DFT results

* trigonal Ga-Cu compound Ga2Cu (P-3m1): PBEsol (remark: without LO-TO splitting) highest zone-center phonon 210 cm⁻¹
* trigonal C2HfSi (P3m1): PBEsol (remark: without LO-TO splitting) highest zone-center phonon 781 cm⁻¹
* rhombohedral W-Nb compound W5Nb3 (R32): PBEsol (remark: without LO-TO splitting) highest zone-center phonon 275 cm⁻¹
* tetragonal hafnium titanium nitride (HfTi2N3) (I4/mmm): PET-OMAD-S (machine-learned potential) (remark: without LO-TO splitting) highest zone-center phonon 599 cm⁻¹
* hcp Ti: GFN1-xTB (tight binding) (remark: without LO-TO splitting) highest zone-center phonon 303 cm⁻¹
* hcp Cd, [0001]–[11-20] shear strain: +1.5%: PBEsol (remark: without LO-TO splitting) highest zone-center phonon 104 cm⁻¹
* cubic Cs-Au compound CsAu (Pm-3m), -1.2% strain applied along the [001] axis: PBEsol (remark: without LO-TO splitting) highest zone-center phonon 60 cm⁻¹
* rock-salt TaC (Fm-3m), at 16 GPa: CHGNet 0.3.0 (machine-learned potential) (remark: without LO-TO splitting) highest zone-center phonon 287 cm⁻¹
* Heusler HfPd2Al (Fm-3m): PBEsol (remark: without LO-TO splitting) highest zone-center phonon 241 cm⁻¹
* trigonal magnesium zinc selenide (MgZnSe2) (P3m1): MS2 (remark: without LO-TO splitting) highest zone-center phonon 300 cm⁻¹
* cubic Hf-Ir compound HfIr3 (Pm-3m): r2SCAN (remark: without LO-TO splitting) highest zone-center phonon 175 cm⁻¹
* L21 Ni2SnZr: PBEsol (remark: without LO-TO splitting) highest zone-center phonon 194 cm⁻¹
* TiMoC (I41md): PBEsol (remark: without LO-TO splitting) highest zone-center phonon 713 cm⁻¹
* trigonal AsGa2InP2 (P3m1): PET-OMat-S (machine-learned potential) (remark: without LO-TO splitting) highest zone-center phonon 346 cm⁻¹
* NbRuPtIr (P4mm): PBEsol (remark: without LO-TO splitting) highest zone-center phonon 230 cm⁻¹
* tetragonal yttrium gallium nitride (YGaN2) (I-42d): PBEsol (remark: without LO-TO splitting) highest zone-center phonon 633 cm⁻¹
* tetragonal Ti-Ta-W compound TiTaW2 (P4mm): PET-OMat-S (machine-learned potential) (remark: without LO-TO splitting) highest zone-center phonon 258 cm⁻¹
* trigonal C3MoSi2 (P3m1): PET-OMat-S (machine-learned potential) (remark: without LO-TO splitting) highest zone-center phonon 800 cm⁻¹
* tetragonal GeIrRuSi (P4mm): PBEsol (remark: without LO-TO splitting) highest zone-center phonon 395 cm⁻¹
* tetragonal Ti-Ag-Al compound TiAgAl2 (I-4m2): PBEsol (remark: without LO-TO splitting) highest zone-center phonon 322 cm⁻¹
* rhombohedral Ag-Ga-Sn compound AgGaSn (R3m): PBEsol (remark: without LO-TO splitting) highest zone-center phonon 163 cm⁻¹
* rock salt CZr, 8 GPa: PET-OMAD-S (machine-learned potential) (remark: without LO-TO splitting) highest zone-center phonon 440 cm⁻¹; vs experimental value: CZr (Fm-3m) at ambient pressure: zone-centre TO phonon 13 THz, or 434 cm⁻¹ (zone-centre optical mode, TO and LO not distinguished)
* cubic La-Ag compound LaAg (Pm-3m), lattice parameters set to ScAg values: PBEsol (remark: without LO-TO splitting) highest zone-center phonon 185 cm⁻¹
* α-Ga: optB88-vdW (remark: without LO-TO splitting) highest zone-center phonon 214 cm⁻¹; vs experimental value: highest zone-centre phonon 246 cm⁻¹ (Raman scattering)